{"compound": "Hf12Ga4Sn5B12", "space_group": "P321, No. 150", "method": "r2SCAN", "volume [Å³ per atom]": 15}
{"compound": "chalcopyrite lithium selenoindate", "space_group": "I-42d, No. 122", "method": "r2SCAN", "volume [Å³ per atom]": 26}
{"compound": "K3DySc2O6", "space_group": "P63/mcm, No. 193", "method": "HSE06", "volume [Å³ per atom]": 14}
{"compound": "SnF2·H2O", "space_group": "Cm, No. 8", "method": "r2SCAN+rVV10", "volume [Å³ per atom]": 13}
{"compound": "KTa2Mo2Si8N16", "space_group": "Amm2", "method": "r2SCAN", "volume [Å³ per atom]": 12}
{"compound": "chromium orthoborate (CrBO3)", "space_group": "Pnma, No. 62", "measured": "CrBO3 (R-3c): volume 8.59 Å³/atom (diffraction)", "method": "HSE06", "volume [Å³ per atom]": 9}
{"compound": "LiFeGeO4", "space_group": "Pnma, No. 62", "method": "r2SCAN+U", "volume [Å³ per atom]": 10}
{"compound": "ScZr3C2NHF", "space_group": "R3m, No. 160", "method": "r2SCAN", "volume [Å³ per atom]": 12}
{"compound": "alpha-dilanthanum trisulfide", "measured": "volume 25.78 Å³/atom (diffraction)", "method": "r2SCAN+rVV10", "volume [Å³ per atom]": 25}
{"compound": "K2CuNbO3Te", "space_group": "P4/nmm, No. 129", "method": "r2SCAN", "volume [Å³ per atom]": 18}
{"compound": "Li2Zr5N7", "space_group": "I4/mmm, No. 139", "method": "PBEsol", "volume [Å³ per atom]": 11}
{"compound": "Sr3Mg5Se8", "space_group": "R-3m", "method": "r2SCAN+rVV10", "volume [Å³ per atom]": 24}
{"compound": "RbAlTi2N4", "space_group": "R-3m, No. 166", "method": "r2SCAN+rVV10", "volume [Å³ per atom]": 11}
{"compound": "Zr12ZnAl3", "space_group": "Im-3m, No. 229", "method": "r2SCAN", "volume [Å³ per atom]": 21}
{"compound": "W2ReRh3", "space_group": "Pmma, No. 51", "method": "r2SCAN", "volume [Å³ per atom]": 14}
{"compound": "Nb2Mo2N3", "space_group": "I4/mmm", "method": "r2SCAN", "volume [Å³ per atom]": 11}